We ran PBEsol on a neutral V_O center (4-fold site) in tetragonal strontium titanate (40-atom supercell, referenced to the pure elements) and found that its formation energy is 5.35 eV.
We ran PBEsol on a 2D sheet of CrSeTe (space group P3m1, No. 156) (1L) and found that its net magnetic moment μ is 0.79 μ_B/atom.
When a neutral Gaᵢ center in InGa₂AlSb₄ (space group P1, No. 1) (32-atom supercell, referenced to the pure elements) is calculated with r²SCAN (remark: doubtful), the formation energy is 1.85 eV.
When CaMgO₄ (space group P2₁/c, No. 14) is calculated with SevenNet-0 (machine-learned potential), the volume is 11.5 Å3/atom.
We ran PET-OMat-S (machine-learned potential) on Ti₄CdAlC₂ (space group P6̄m2, No. 187) and found that its bulk modulus B0 is 123 GPa.
When the Li₂AuGa (110) surface (space group F4̄3m, No. 216) (d_slab = 6.5 Å) is calculated with PBE+rVV10L (remark: doubtful: it includes the strain energy of another functional's geometry), the surface energy γ is 1.02 J/m^2.
When WMn (space group Cmm2, No. 35) is calculated with r²SCAN, the net magnetic moment μ is 0.84 μ_B/atom.
We ran rSCAN on Nb substituting for V (14-fold site) in V5B2Si (space group I4/mcm) (10% Nb) and found that its D(E) averaged from about 0.4 eV below to about 0.4 eV above EF is 0.468 states/eV per atom.
When a sheet of W2S3Se (space group Pm) (1 layer) is calculated with HSE06@PBE, the calculated minimum direct energy gap is 2.360 eV.
When the (010) surface of Ga3As2Sb (space group Imm2) (18.8 Å film) is calculated with PBE, the ionization energy is 4.58 eV.
We ran revTPSS on the (100) surface of Al3NAs2 (space group I-4m2) (5.6 Å film) (remark: doubtful: it includes the strain energy of another functional's geometry) and found that its surface energy γ is 0.86 J/m^2.
We ran MACE-MPA-0 (machine-learned potential) on the L12 AuCu₃ (111) surface (d_slab = 4.4 Å) and found that its surface energy γ is 0.98 J/m^2.
When a neutral Al vacancy in AlPSe4 (space group C2) (36-atom cell, from the pure elements) is calculated with r²SCAN+D3(BJ), the formation energy is 4.07 eV.
We ran vdW-DF-cx on rutile vanadium dioxide (space group P4₂/mnm, No. 136) and found that its D(E) averaged from about 0.4 eV below to about 0.4 eV above EF is 0.545 states/eV per atom, its near-EF spin polarization is 80.92 % and its maximum atom-resolved spin moment is 1.013 μ_B.
When the (001) surface of NiCu4 (space group C2/m) (16.3 Å film) is calculated with r²SCAN+rVV10, the D(E) averaged from about 0.2 eV below to about 0.2 eV above EF is 0.453 states/eV per atom.
When FeB-type YNi is calculated with r²SCAN, the cell parameter a is 7.185 Å, the b lattice parameter is 4.073 Å and the lattice constant c is 5.490 Å. In the lab, it shows a = 7.12 Å (single crystal, single-crystal rotation and Weissenberg X-ray photographs, on the paper's own axes).